First-principles data

A nanosheet of monoclinic Zr3TaSe8 (space group P2/m) (1L) was studied in optB88-vdW, where its work function equals 5.29 eV.
Within LDA, a nanosheet of Nb2TeSSe2 (remark: doubtful) is found to have a work function of 5.21 eV.
the hexagonal ordered NiP0.5As0.5 (11-20) surface (space group P-6m2) (d_slab = 5.2 Å) was studied in PBEsol, where its work function equals 4.98 eV.
Tungsten-site vanadium in a sheet of WS2 (25% V doping) was studied in WC, where its work function equals 5.73 eV.
Within PBEsol, the trigonal CoNi2Si6 (10-10) surface (space group P-3m1) (d_slab = 6.6 Å) is found to have a work function of 4.88 eV.
the tetragonal Ta2Si (101) surface (space group I4/mcm) (d_slab = 7.9 Å) was studied in PBE, where its work function equals 4.04 eV.
Within optB88-vdW, the (10-10) surface of ZrTa2C3 (space group P-3m1) (8.3 Å film) is found to have a work function of 4.82 eV.
A nanosheet of monoclinic ZrTiSe3Te (space group Pm) (3-layer slab) was studied in r2SCAN+D3(BJ) (remark: doubtful), where its work function equals 5.21 eV.
the trigonal In2GaTe2Se (11-20) surface (space group P3m1) (d_slab = 6.3 Å) was studied in PBEsol, where its work function equals 4.62 eV.
the hexagonal Nb2CP (11-20) surface (space group P63/mmc) (d_slab = 6.5 Å) was studied in rev-vdW-DF2, where its work function equals 4.46 eV.
Within vdW-DF-C09, a (100) thin film of LaGaAl (thickness ≈ 13 Å, indices referred to the ordered cell, Sn substituted for the outermost Al) is found to have a work function of 3.06 eV.
Within LDA, a sheet of SnMoS4 (space group C2/m) (2 layers) is found to have a work function of 6.19 eV.
the B2 MnRh (110) surface (d_slab = 10.6 Å) was studied in PBEsol, where its work function equals 4.66 eV.
A (001) thin film of PaC2 (around 9 angstroms thick, outermost carbon swapped out for silicon) was studied in r2SCAN, where its work function equals 5.13 eV.
Within PBEsol, the tetragonal TaO2 (110) surface (space group I41/amd) (d_slab = 5.7 Å) is found to have a work function of 3.79 eV.
When TiN (Fm-3m) is measured, the work function is 4.5 eV (approximate value). the rocksalt TiN (110) surface (d_slab = 5.9 Å) was studied in LDA, where its work function equals 3.68 eV.
In the lab, PdSe2 (puckered pentagonal layered, Pbca) shows a work function of 4.88 eV (film, 20 layers, Kelvin probe force microscopy). Within PBEsol, the cubic PdSe2 (010) surface (d_slab = 9.4 Å) is found to have a work function of 4.99 eV.
Experiment gives CaFe2As2 (122-type iron arsenide, I4/mmm) a work function of 2.7 eV ((001) face, photoemission spectroscopy). the collapsed tetragonal CaFe2As2 (101) surface (d_slab = 7.3 Å) was studied in PBEsol (remark: doubtful), where its work function equals 4.64 eV.
Within PBE, the (110) surface of Ni2InSn (space group Fm-3m) (4.5 Å film) is found to have a work function of 4.46 eV.
the rhombohedral KTiSe2 (11-20) surface (space group R3m) (d_slab = 5.6 Å) was studied in PBEsol, where its work function equals 3.24 eV.
Within PBE, a (110) thin film of Al (around 10 angstroms thick, outermost aluminum swapped out for cobalt) is found to have a work function of 4.57 eV.
the tetragonal FeCoNi (100) surface (space group I4mm) (d_slab = 4.9 Å) was studied in BLYP, where its work function equals 3.83 eV.
The (110) surface of CoPdNi (space group I4mm) (9.2 Å film) was studied in PBEsol, where its work function equals 4.95 eV.
A (10-11) thin film of Mg (around 11 angstroms thick, outermost magnesium swapped out for cadmium) was studied in PBE, where its work function equals 3.80 eV.
Experiment gives Te (P3121) a work function of 4.7 eV (polycrystal, preferred literature value). The (0001) surface of trigonal Te (space group P3121) (8.0 Å film) was studied in LAK, where its work function equals 4.88 eV.
The (100) surface of Mo3Ag2 (space group C2/m) (6.8 Å film) was studied in PBEsol, where its work function equals 4.43 eV.
Within PBEsol, the tetragonal CrTiHfN3 (110) surface (space group I4mm) (d_slab = 8.6 Å) is found to have a work function of 3.07 eV.
Within r2SCAN, the monoclinic ordered RuGe0.5Si0.5 (001) surface (space group P21) (d_slab = 14.5 Å) is found to have a work function of 4.57 eV.
Within PBE, a (101) thin film of NiFe (slab thickness ca. 10 Å, Miller indices {111} referred to the underlying cubic lattice) is found to have a work function of 4.94 eV.
Within RPBE, the hexagonal ordered Ta0.5Nb0.5C (11-20) surface (space group P-6m2) (d_slab = 5.5 Å) is found to have a work function of 3.76 eV.
the tetragonal TaVC2 (110) surface (space group P4/mmm) (d_slab = 8.6 Å) was studied in revPBE+SOC, where its work function equals 3.64 eV.
the orthorhombic PdGe (001) surface (d_slab = 9.3 Å) was studied in PBEsol, where its work function equals 4.63 eV.